First-principles data

We ran DFT-PBEsol on ordered Ba0.5Sr1.5BiInS5 (space group #8) and found that its cell volume per atom is 24.9 Å³/atom.

When ordered Mg0.25Zn0.75S (space group #38) is calculated with SevenNet-0 (machine-learned potential), the cell volume per atom is 20.9 Å³/atom.

We ran optPBE-vdW on TiPdGeSi (space group #31) and found that its cell volume per atom is 16.5 Å³/atom.

When AuCuIn4 (space group #123) (+1% isotropic strain within the (110) plane) is calculated with DFT (LDA), the cell volume per atom is 21.2 Å³/atom.

When RuAu3 (space group #187) is calculated with BEEF-vdW, the cell volume per atom is 17.5 Å³/atom.

We ran hybrid DFT (HSE06) on VCrB (space group #46) and found that its cell volume per atom is 9.7 Å³/atom.

We ran DFT (LDA) on ordered Cd0.5Zn0.5Al2O4 (space group #216) and found that its cell volume per atom is 9.8 Å³/atom.

When ordered LiSn0.5Ge0.5S2 (space group #8) is calculated with BEEF-vdW, the cell volume per atom is 22.1 Å³/atom.

When Os4Al3Si (space group #123) is calculated with hybrid DFT (HSE06), the cell volume per atom is 13.1 Å³/atom.

When Cs2CdTe2 (space group Ibam) is calculated with PET-MAD-S 1.6 (machine-learned potential), the cell volume per atom is 45.9 Å³/atom.

When Ba2Sc2O5 (space group C2/m) is calculated with rigid-ion Morse (force field), the cell volume per atom is 16.7 Å³/atom.

We ran DFT-PBEsol on Ti2Si3C5 (space group #119) and found that its cell volume per atom is 11.3 Å³/atom.

We ran MS-B86bl on Hf2ZnN (space group #166) and found that its cell volume per atom is 15.3 Å³/atom.

When Si3Ge2Sn (space group P3m1) is calculated with DFT-PBEsol, the cell volume per atom is 23.1 Å³/atom.

When NaTaN2 (space group #122) is calculated with PET-MAD-S 1.6+D3(BJ) (machine-learned potential), the cell volume per atom is 15.5 Å³/atom.

We ran OFR2 on SrAu2As2 (space group #139) and found that its cell volume per atom is 21.7 Å³/atom.

We ran r2SCAN+D3(BJ) on SrLa2S2F4 (space group #139) and found that its cell volume per atom is 17.9 Å³/atom.

We ran HSE06+D3(BJ) on In3Ga5Se5S3 (space group P3m1) (at 1 GPa) and found that its cell volume per atom is 23.5 Å³/atom.

We ran WC on SrMgZnAl (space group #216) (P = 1.5 GPa) and found that its cell volume per atom is 22.1 Å³/atom.

We ran r2SCAN+rVV10 on HfTeH2 (space group #166) and found that its cell volume per atom is 14.6 Å³/atom.

Measurements on VIr (Cmmm) find a volume of 13.67 Å³/atom (diffraction). We ran r2SCAN+SOC on orthorhombic VIr and found that its cell volume per atom is 13.6 Å³/atom.

In the lab, unstrained CsF (Fm-3m) shows a volume of 27.11 Å³/atom (diffraction). We ran WC on rock-salt CsF (space group Fm-3m) (+1.6% uniaxial strain along [001]) and found that its cell volume per atom is 26.9 Å³/atom.

When ordered Sn0.5Ge0.5 (space group #186) (uniaxially strained by +0.5% along [0001]) is calculated with DFT (r2SCAN), the cell volume per atom is 28.8 Å³/atom.

We ran SevenNet-l3i5 (machine-learned potential) on CoGaGe (space group #216) and found that its cell volume per atom is 15.2 Å³/atom.

When InSnSb2 (space group #166) is calculated with AM05, the cell volume per atom is 28.2 Å³/atom.

When Nb3Mn2Ag (space group #123) is calculated with DFT-PBEsol, the cell volume per atom is 15.1 Å³/atom.

When C7Si9 (space group #160) is calculated with DFT (r2SCAN), the cell volume per atom is 11.1 Å³/atom.

In the lab, CdS (F-43m) shows a volume of 24.81 Å³/atom (diffraction). We ran Stillinger-Weber (force field) on cadmium sulphide (space group #186) and found that its cell volume per atom is 24.8 Å³/atom.

We ran DFT-PBEsol on Li3GaP2O8 (space group #12) and found that its cell volume per atom is 9.5 Å³/atom.

We ran PET-OMAD-S (machine-learned potential) on ordered In2S2Te0.5Se0.5 (space group #44) and found that its cell volume per atom is 30.8 Å³/atom.

When RbY2InS4 (space group #187) (+1% isotropic strain within the (11-20) plane) is calculated with CHGNet 0.3.0 (machine-learned potential), the cell volume per atom is 27.3 Å³/atom.

In experiments on In (I4/mmm), the volume is 26.14 Å³/atom (diffraction). When body-centered tetragonal indium is calculated with HSE03, the cell volume per atom is 26.8 Å³/atom.